WHf2ReSe8 in Pmm2 by r2SCAN+rVV10 → D(E) averaged from about 0.4 eV below to about 0.4 eV above EF 0.369 states/eV per atom
Si4GeC3 in No. 215, neutral point defect Si_Ge, pure-element reservoirs, 32-atom supercell by DFT (PBEsol) → E_form -0.4 eV
MoSn2 in No. 180, (0001) surface, 4.9 Å thin film by DFT (PBEsol) → vacuum work function 4.3 eV
TaNb2N3 in Amm2 by DFT (PBEsol) → average volume per atom 11 A^3/atom
RuAl2Co in No. 225, (110) surface, 4.1 Å thin film by MACE-MPA-0 (machine-learned potential) → E_surf 2.2 J/m^2
α-Sr2VO4 in No. 139, (001) surface, 18.8 Å thin film by SevenNet-0 (machine-learned potential) → E_surf 0.6 J/m^2
TaMoS4 in No. 187, point defect Cl_S (next to 3 Ta), 25% Cl-doped, under -1% (0001) epitaxial strain by LDA+SOC (remark: doubtful: the average over energy may be far from the value at the Fermi level itself, and can even change the other way) → D(E) averaged from about 0.4 eV below to about 0.4 eV above EF 0.061 states/eV per atom
TaHfCo3Ga in No. 187 by DFT (r2SCAN) → D(E) averaged from about 0.4 eV below to about 0.4 eV above EF 1.083 states/eV per atom
WSeS, sheet by DFT (r2SCAN) (remark: doubtful) → ionisation energy 5.4 eV
AgLiCl2 in No. 166, (10-10) surface, 4.3 Å thin film by DFT (PBEsol) → E_surf 0.3 J/m^2
wurtzite magnesium telluride, point defect Sb_Te, site fraction 1/18 by PET-OMat-S (machine-learned potential) → substitution energy 1.8 eV
potassium iodide in No. 221 by DFT (PBE) → average volume per atom 41 A^3/atom [experiment: KI (Fm-3m): volume 44.09 Å³/atom (diffraction)]
RhCuAl4 in No. 97, neutral point defect v_Rh, pure-element reservoirs, 24-atom supercell by PW91 (remark: doubtful: it includes the strain energy of another functional's geometry) → E_form 2.7 eV
FeNiTe2 in No. 164 by DFT (PBEsol) → frequency of the lowest Γ-point optical mode (negative values denote imaginary frequencies) 92.56 1/cm
NbFeZn2 in No. 123, (110) surface, 5.8 Å thin film by DFT (PBEsol) → vacuum work function 4.3 eV
PbSn2SSe2 in No. 164, (10-10) surface, 10.9 Å thin film by DFT (PBEsol) → E_vac − E_CBM 4.4 eV